{"formula": "chalcopyrite InGaP2", "sg": "I-42d", "xc": "r²SCAN+rVV10", "volume [Å³/atom]": 23}
{"formula": "trigonal Co-Cu-Ga compound CoCuGa3", "sg": "P3m1", "xc": "r2SCAN meta-GGA", "volume [Å³/atom]": 14}
{"formula": "LiBiMgCl6", "sg": "R3", "xc": "r²SCAN+rVV10", "volume [Å³/atom]": 24}
{"formula": "ferroelectric NaNO2", "experiment": "volume = 13.00 Å³/atom (30 K, diffraction)", "xc": "r²SCAN+rVV10", "volume [Å³/atom]": 13}
{"formula": "orthorhombic FeOCl", "sg": "Pmmn", "experiment": "volume = 16.47 Å³/atom (diffraction)", "xc": "r²SCAN+U+rVV10", "volume [Å³/atom]": 16}
{"formula": "Pb5Sn4Te10", "sg": "R-3m", "xc": "r2SCAN meta-GGA", "volume [Å³/atom]": 34}
{"formula": "La2Pt2InSnGe2", "sg": "Immm", "xc": "r2SCAN meta-GGA", "volume [Å³/atom]": 23}
{"formula": "orthorhombic nickel palladium arsenide NiPd2As2", "sg": "Ibam", "xc": "r2SCAN meta-GGA", "volume [Å³/atom]": 15}
{"formula": "orthorhombic calcium aluminum phosphide Ca3AlP3", "sg": "Pnma", "xc": "r²SCAN+rVV10", "volume [Å³/atom]": 23}
{"formula": "tetragonal barium actinium zinc oxide BaAc2ZnO5", "sg": "I4/mcm", "xc": "r2SCAN meta-GGA", "volume [Å³/atom]": 16}
{"formula": "trigonal sodium bismuth nickel oxide NaBiNi2O6", "sg": "P312", "xc": "r2SCAN meta-GGA", "volume [Å³/atom]": 13}
{"formula": "monoclinic lutetium aluminum iodide LuAlI4", "sg": "P2/c", "xc": "r2SCAN meta-GGA", "volume [Å³/atom]": 43}
{"formula": "α-LiGaO2", "sg": "R-3m", "experiment": "LiGaO2 (Pna21): volume = 10.75 Å³/atom (diffraction)", "xc": "r²SCAN+rVV10", "volume [Å³/atom]": 9}
{"formula": "rhombohedral Mg2PoTe", "sg": "R-3m", "xc": "r²SCAN+rVV10", "volume [Å³/atom]": 27}
{"formula": "orthorhombic barium copper iron oxide Ba2CuFeO5", "sg": "Pmc21", "xc": "r²SCAN+U", "volume [Å³/atom]": 14}
{"formula": "rhombohedral Hf-Nb-Sn compound Hf3Nb3Sn2", "sg": "R32", "xc": "r2SCAN meta-GGA", "volume [Å³/atom]": 20}
{"formula": "rhombohedral lithium cadmium chloride Li2Cd3Cl8", "sg": "R-3m", "xc": "r²SCAN+rVV10", "volume [Å³/atom]": 24}
{"formula": "cristobalite-type BAsO4", "experiment": "volume = 11.26 Å³/atom (diffraction)", "xc": "r²SCAN+rVV10", "volume [Å³/atom]": 11}
{"formula": "orthorhombic barium gold phosphide BaAuP", "sg": "Cmcm", "xc": "r²SCAN+rVV10", "volume [Å³/atom]": 27}
{"formula": "K2CdF4", "sg": "Pbam", "xc": "r2SCAN meta-GGA", "volume [Å³/atom]": 17}
{"formula": "rhombohedral calcium bismuth bromide Ca2BiBr", "sg": "R-3m", "xc": "r²SCAN+rVV10", "volume [Å³/atom]": 32}
{"formula": "tetragonal Mg-Ir-Pt compound Mg4Ir2Pt", "sg": "I4/mmm", "xc": "DFT-LDA", "volume [Å³/atom]": 15}
{"formula": "PbSb2O6-type CaSb2O6", "sg": "P-31m", "experiment": "volume = 13.27 Å³/atom (294 K, diffraction)", "xc": "r2SCAN meta-GGA", "volume [Å³/atom]": 13}
{"formula": "tetragonal barium aluminum telluride BaAl2Te4", "sg": "P4/nbm", "experiment": "volume = 34.77 Å³/atom (diffraction)", "xc": "r²SCAN+rVV10", "volume [Å³/atom]": 35}
{"formula": "tetragonal chromium chloride CrCl2", "sg": "P-4m2", "experiment": "CrCl2 (Pnnm): volume = 22.88 Å³/atom (diffraction)", "xc": "r²SCAN+rVV10", "volume [Å³/atom]": 24}
{"formula": "trigonal sodium dysprosium chloride Na3DyCl6", "sg": "P-31c", "experiment": "Na3DyCl6 (P21/c): volume = 25.48 Å³/atom (293 K, diffraction)", "xc": "r²SCAN+rVV10", "volume [Å³/atom]": 26}
{"formula": "monoclinic Ba-Pd-Cd compound Ba4Pd11Cd2", "sg": "C2/m", "xc": "r2SCAN meta-GGA", "volume [Å³/atom]": 22}
{"formula": "CaMg2Pt", "sg": "Cmcm", "xc": "r2SCAN meta-GGA", "volume [Å³/atom]": 23}
{"formula": "rhombohedral neodymium scandium telluride NdScTe3", "sg": "R3c", "xc": "r2SCAN meta-GGA", "volume [Å³/atom]": 35}
{"formula": "monoclinic copper zirconium telluride CuZrTe2", "sg": "Pm", "xc": "r²SCAN+rVV10", "volume [Å³/atom]": 25}
{"formula": "orthorhombic lanthanum iridium boride La2Ir5B4", "sg": "Fmmm", "xc": "r2SCAN meta-GGA", "volume [Å³/atom]": 14}
{"formula": "monoclinic Ni4Sb3Te3", "sg": "Pm", "xc": "r2SCAN meta-GGA", "volume [Å³/atom]": 22}